Simulation summary

Q: What does SevenNet-l3i5 (machine-learned potential) give for InGaPSb (R3m) (+1.5% uniaxial strain along [11-20])?
A: The strain-induced change in total energy is 0.892 meV per atom and the stress along the uniaxial loading direction (positive for tension) is 0.672 GPa.

Task: estimate the DFT (PBEsol) result for FeCs2Cl4 (I4/mmm, No. 139).
Answer: ΔH_f -1.50 eV/atom

Q: What does DFT-LDA give for cubic HfSrO3 (at 5 GPa)?
A: The calculated band gap is 3.75 eV.
Experimentally, HfSrO3 (cubic perovskite, Pm-3m) at ambient pressure has a band gap of 6.1 eV.

Task: estimate the HSE06@PBE result for Tl2TeI6 (Fm-3m, No. 225).
Answer: calculated direct band gap 2.080 eV
In the lab, Tl2TeI6 (P21/c) shows an optical gap of 1.47 eV (optical).

Task: estimate the r2SCAN meta-GGA result for AlInP2 (P-4m2, No. 115) (+1% uniaxial strain along [001]).
Answer: strain-induced change in total energy 0.544 meV per atom and stress along the uniaxial loading direction (positive for tension) 0.755 GPa

Q: What does MACE-MPA-0 (machine-learned potential) give for MgCd2Mn3Te6 (P4/mmm)?
A: The V/N is 26.5 Å³ per atom.

Q: What does r²SCAN+rVV10 give for Pt3TeSe5 (P31m, No. 157)?
A: The electronic density of states near the Fermi level (within about 0.2 eV) is 0.243 states/eV per atom.

Task: estimate the DFT (PBEsol) result for MnTi2O4 (Fd-3m) (+2% uniaxial strain along [001]).
Answer: electronic density of states near the Fermi level (within about 0.4 eV) 0.519 states/eV per atom, spin polarization near the Fermi level -34.68 %, maximum site-projected spin moment 4.083 μB, strain-induced change in total energy 1.328 meV per atom and stress along the uniaxial loading direction (positive for tension) 2.181 GPa

Q: What does GFN1-xTB (tight binding) give for Mo2W2SSe7 (P3m1, No. 156) (-0.5% biaxial strain in the (0001) plane)?
A: The V/N is 18.9 Å³ per atom.

Task: estimate the DFT (PBE) result for β′-AgCd.
Answer: ΔH_f -0.06 eV/atom
Experiment gives AgCd (Pm-3m) a formation enthalpy of -18 kJ/mol, or -0.093 eV/atom.

Task: estimate the DFT (PBE) result for CaH2 (Fm-3m, No. 225).
Answer: V/N 13.3 Å³ per atom
Experiment gives CaH2 (Pnma) a volume of 12.23 Å³/atom (293 K, diffraction).

Q: What does revPBE give for Sr2OCl2 (Cmmm) (at 3 GPa)?
A: The calculated band gap is 3.44 eV.

Task: estimate the MACE-MPA-0 (machine-learned potential) result for La2PtO4 (I4/mmm).
Answer: ΔH_f -2.69 eV/atom

Task: estimate the PET-MAD-S 1.6 (machine-learned potential) result for GaInAsSb (Pmm2, No. 25) (-2.4% biaxial strain in the (001) plane).
Answer: V/N 27.9 Å³ per atom

Task: estimate the PET-OMat-S (machine-learned potential) result for MnCd2Te3 (Cm, No. 8) (+2% uniaxial strain along [010]).
Answer: V/N 35.1 Å³ per atom

Q: What does DFT (PBEsol) give for β-Si3N4 (P63/m)?
A: The calculated band gap is 4.19 eV.
When Si3N4 (amorphous) is measured, the band gap is 5.0 eV (stoichiometric).

Q: What does DFT (PBEsol) give for Na6Te5O (P31m)?
A: The ρ is 3.612 g/cm³, the mean distance to the closest neighbouring atom is 2.673 angstrom, the unit cell dimension a is 8.259 angstrom, the lattice parameter c is 6.163 angstrom and the mean distance between the Te site and its first-shell neighbors is 2.797 angstrom.

Q: What does MACE-MPA-0 (machine-learned potential) give for Sn2CSi5 (Cm, No. 8)?
A: The compression modulus is 66 GPa.

Task: estimate the HSE06@PBE result for Al2SeS (Pmn2_1, No. 31) (-1.6% uniaxial strain along [100]).
Answer: calculated band gap 2.45 eV

Task: estimate the PET-MAD-S 1.6 (machine-learned potential) result for Sn5Si2C3 (Cm, No. 8) (remark: doubtful: it relaxed to a cell whose proportions differ from the given one's by over 8%).
Answer: V/N 20.3 Å³ per atom

Task: estimate the PET-OMat-S (machine-learned potential) result for TaAlN (P4/nmm) (remark: without LO-TO splitting).
Answer: highest optical phonon frequency at Γ 635 cm⁻¹

Task: estimate the DFT (PBE) result for AlGa4YN6 (P3m1, No. 156).
Answer: ρ 5.269 g/cm³, mean distance to the closest neighbouring atom 1.980 angstrom, unit cell dimension a 3.284 angstrom, lattice parameter c 16.15 angstrom and average distance from the Y site to its 4 nearest neighbors 2.183 angstrom

Task: estimate the r²SCAN+rVV10 result for Sc2Ge2Se5 (P-3m1).
Answer: effective mass of electrons 0.28 m_e

Q: What does DFT (PBEsol) give for NbP (P-6m2, No. 187) (+1.5% biaxial strain in the (0001) plane, other dimensions held)?
A: The calculated band gap is 0.00 eV.
In experiments on unstrained NbP (I41md), the band gap is 0 eV (a metal, no gap).